Computed values

formula & space group & case & method & remark & calculated energy band gap [eV] & experiment \\
\hline
Sb$_{2}$SeTe$_{2}$ & No. 160 & - & HSE06@PBE & - & 0.23 & Sb2SeTe2 (R-3m): band gap 0.34 eV (296 K, optical transmission) \\
ordered BaSr$_{0.5}$Ca$_{1.5}$Hg$_{2}$ & No. 6 & - & DFT (PBEsol) & - & 0.00 & - \\
(0001) vanadium digermanide surface & No. 180 & film 10.9 angstroms in thickness & DFT-LDA & - & 0.00 & - \\
ordered MgS$_{0.8}$Se$_{0.2}$ & No. 160 & - & PBE+D3 & - & 2.84 & - \\
(11$\bar{2}$0) ordered Mg$_{0.5}$Cd$_{0.5}$Te surface & No. 160 & film 4.6 angstroms in thickness & HSE06 hybrid DFT & - & 3.13 & - \\
ordered LiCl$_{0.5}$I$_{0.5}$ & No. 166 & - & AM05 & - & 3.42 & - \\
Li4B2O5 & C2/c & - & PBE0@PBE & - & 7.42 & - \\
CdMg$_{3}$Zn$_{2}$Se$_{6}$ & No. 156 & - & HSE03 & - & 2.30 & - \\
ordered Ga$_{0.5}$Al$_{0.5}$Sb & No. 160 & - & HSE06@PBE & - & 0.63 & - \\
(001) trirutile iron tellurate surface & - & film 17.9 angstroms in thickness & r2SCAN meta-GGA & not the ground state & 0.00 & - \\
Si2CGe & R3m & (11-20) surface, 3.4 Å film & DFT (PBEsol) & - & 0.58 & - \\
(001) alpha-lead difluoride surface & - & film 15.7 angstroms in thickness & AM05 & - & 4.34 & bulk PbF2 (Fm-3m): band gap 5.84 eV (298 K, reflectance) \\
Sn$_{2}$GeSe$_{6}$ & No. 162 & freestanding sheet, 2 ML & HSE06@PBE & - & 0.88 & - \\
HfTaSe$_{4}$ & No. 10 & freestanding sheet, 2 ML & LDA (VWN) & - & 0.00 & - \\
2H β-gallium(II) selenide & - & freestanding sheet, 4 ML & HSE06 hybrid DFT & - & 1.98 & GaSe (P63/mmc): band gap 3.5 eV (film, doped, 1 layer, 77 K, scanning tunnelling spectroscopy) \\
(11$\bar{2}$0) InB$_{3}$P$_{2}$Sb$_{2}$ surface & No. 160 & film 7.4 angstroms in thickness & HSE03 & - & 1.01 & - \\
(010) TiNbSiGe surface & No. 8 & film 3.6 angstroms in thickness & WC & - & 0.00 & - \\
HfTa$_{3}$Nb$_{2}$N$_{6}$ & No. 8 & - & optB88-vdW & - & 0.00 & - \\
(100) ordered Sn$_{0.25}$Si$_{0.75}$ surface & No. 31 & 4.0-Å-thick slab passivated with hydrogen & WC & - & 1.97 & - \\
(010) digallium tritelluride surface & No. 9 & film 12.9 angstroms in thickness & DFT (PBE) & - & 0.61 & bulk Ga2Te3 (F-43m): band gap 1.1 eV (298 K) \\
B1 aluminum nitride & - & - & DFT (PBE) & - & 4.35 & AlN (P63mc): band gap 6.28 eV \\
cubic strontium titanium oxide & - & - & HSE03 & - & 2.93 & band gap 3.2 eV (powder, photoelectrochemical photocurrent spectrum) \\
PdPtCu$_{6}$ & No. 225 & - & r2SCAN meta-GGA & - & 0.00 & - \\
γ-silver(I) iodide & - & - & PBEsol0 & doubtful: the pseudopotential, basis or grid may have caused an error & 2.64 & band gap 2.91 eV \\
SrPbSnTiO6 & P4mm & - & WC & - & 1.77 & - \\
tantalum monocarbide & No. 186 & - & DFT (PBE) & - & 0.00 & - \\
CuPt-ordered InP$_{0.5}$As$_{0.5}$ & No. 160 & - & DFT (PBE) & doubtful: so small a gap may close between the k-points & 0.06 & - \\
(100) tetragonal zirconium trialuminide surface & - & film 8.0 angstroms in thickness & DFT (PBE) & - & 0.00 & bulk ZrAl3 (tetragonal, I4/mmm): band gap 0 eV (a metal, no gap) \\
BiSbSe2Te & R3m & - & HSE03 & - & 0.59 & BiSbSe2Te (phase not stated): band gap 0.3 eV (single crystal, approximate, bulk gap of topological insulator) \\
(100) ordered Cd$_{0.2}$Zn$_{0.8}$S$_{0.2}$Se$_{0.8}$ surface & No. 44 & film 4.1 angstroms in thickness & HSE06@PBE & - & 3.26 & - \\
(10$\bar{1}$0) WZ indium(III) phosphide surface & - & film 7.3 angstroms in thickness & PBE+D3(BJ) & - & 1.26 & InP (P63mc): band gap 1.42 eV (nanostructure, 300 K, photoluminescence) \\
(010) La$_{2}$OS$_{2}$ surface & No. 62 & film 4.1 angstroms in thickness & DFT (PBEsol) & - & 2.67 & - \\